Simulation summary

| crystal | space group | method | remark | result | lab value |
|---|---|---|---|---|---|
| orthorhombic germanium(II) selenide | - | HSEsol | - | electronic permittivity 14.2 | - |
| CaWO4 | I41/a | revPBE | of the electrons alone, at long wavelengths | refractive index 1.90; birefringence 0.0111 | refractive index 1.92 (at 430 nm), size of the birefringence 0.016 (scheelite, single crystal, at 589 nm) |
| K₂PdSe₁₀ | Pbam | rVV10 | - | calculated least direct gap 0.55 eV | - |
| Rh₂Si | Pnma | HSE06+D3 | - | volume 12.4 Å³ per atom | - |
| zinc-blende aluminum monophosphide | - | RPBE | - | calculated least direct gap 3.06 eV | smallest direct gap 3.62 eV (experimental value from Madelung's handbook) |
| cubic thallium monoiodide | - | RPBE | negative for an imaginary frequency, so the structure is unstable in this method; without LO-TO splitting | top optical phonon -25 cm⁻¹ | zone-centre TO phonon 53 cm⁻¹ (CsCl type, infrared absorption) |
| rhodochrosite (MnCO3) | R-3c | HSE06+D3 | D3 may have made this false | lattice constant a 4.754 Å; lattice constant c 15.512 Å | a = 4.773, c = 15.642 Å (295 K, diffraction) |
| YAB (YAl3(BO3)4) | R32 | hybrid DFT (HSE06) | - | bulk modulus 204 GPa | - |
| LaAgSb₂ | P4/nmm | r2SCAN+rVV10 | - | energy of formation -0.86 eV per atom | - |
| Swarts reagent (SbF₃) | Ama2 | HSE06, corrected for spin-orbit coupling | - | calculated least direct gap 6.00 eV | - |
| Ba₃InS₄Cl | I4/mcm | optB86b-vdW | - | energy of formation -1.95 eV per atom | - |
| NbAu₂ | P6/mmm | MS2 | - | volume 16.8 Å³ per atom | volume 16.89 Å³/atom (diffraction) |
| chalcopyrite CuGaTe2 | I-42d | hybrid DFT (HSE06) | - | calculated least direct gap 1.33 eV | band gap 1.23 eV (chalcopyrite) |
| zinc-blende cadmium(II) telluride | - | MS2 | - | lattice constant a 6.506 Å | a = 6.482 Å (zinc blende) |
| titanite-type CaSi₂O₅ | - | HSE06+D3 | - | elastic constant C33 394 GPa; elastic constant C44 27.4 GPa; elastic constant C66 99.3 GPa | - |
| Rb₃Ta₂AsS₁₁ | Cc | r2SCANh | - | lattice constant a 14.598 Å; lattice constant b 13.123 Å; lattice constant c 9.736 Å; cell angle β 98.69 degrees | - |
| Co₂Al₅ | P6₃/mmc | revPBE | - | net moment 0.00 μB per atom | - |
| MnP-type PtGe | Pnma | B3LYP | - | energy of formation -0.48 eV per atom | formation enthalpy -91 kJ/mol, or -0.47 eV per atom (by direct synthesis calorimetry) |
| CsGdHgSe₃ | Cmcm | r2SCAN0 | - | energy of formation -1.54 eV per atom | - |
| hcp hafnium metal | P6₃/mmc | SCAN | - | elastic constant C33 200 GPa; elastic constant C44 49.3 GPa; elastic constant C66 56.1 GPa | C33 197 GPa (experimental value quoted from Landolt-Börnstein), C44 55.7 GPa (hexagonal, single crystal, 293 K), C66 57.2 GPa (hcp, single crystal, 73 K, contains 4.1 mass% Zr) |
| zinc-blende beryllium monosulfide | - | PET-OMATPES (a learned potential that was trained on r2SCAN), at its own relaxed structure and not DFT's | - | energy of formation -1.23 eV per atom | formation enthalpy -233 kJ/mol (298 K, thermochemical tables) |
| α-tellurium(IV) oxide | P4₁2₁2 | r2SCAN+D3 | of the electrons alone, at long wavelengths | refractive index 2.26; birefringence 0.147 | refractive index 2.26 (at 633 nm), size of the birefringence 0.16 (paratellurite, single crystal, at 589 nm) |
| MgTe₂O₅ | Pbcn | r2SCAN+D4 | - | lattice constant a 7.257 Å; lattice constant b 10.643 Å; lattice constant c 5.957 Å | a = 7.239, b = 10.658, c = 5.988 Å (295 K, diffraction, on the paper's own axes) |
| Li2WO4 | R-3 | HSE06+D3 | - | lattice constant a 14.174 Å; lattice constant c 9.470 Å | a = 14.361, c = 9.602 Å (phenakite type, single crystal, X-ray diffraction) |
| CsCl-type MgAg | - | r2SCAN0 | - | lattice constant a 3.308 Å | a = 3.23 Å (diffraction) |
| wurtzite gallium mononitride | P6₃mc | RPBE | - | energy of formation -0.30 eV per atom | formation enthalpy -130 kJ/mol (a quantity whose measured values have been debated) |
| zirconium dodecaboride (ZrB₁₂) | Fm-3m | DFT (r2SCAN) | - | lattice constant a 7.392 Å | a = 7.407 Å (cubic UB12 type, single crystal, X-ray diffraction) |
| LaSbS₂Br₂ | P2₁/c | PBE0 | - | calculated band gap 3.88 eV | - |
| dithorium trisulfide (Th₂S₃) | Pnma | DFT-PBEsol | - | volume 22.4 Å³ per atom | volume 23.61 Å³/atom (diffraction) |
| Cu3SbSe3 | Pnma | optB88-vdW | - | energy of formation -0.13 eV per atom | formation enthalpy -164 kJ/mol (298 K, EMF) |
| cubic pyrochlore Cd₂Re₂O₇ | - | r2SCAN+rVV10 | - | spin moment of Re 0.90 μB | - |
| rock-salt lithium bromide | - | PBE0 | - | bulk modulus 27 GPa | bulk modulus 24.7 GPa |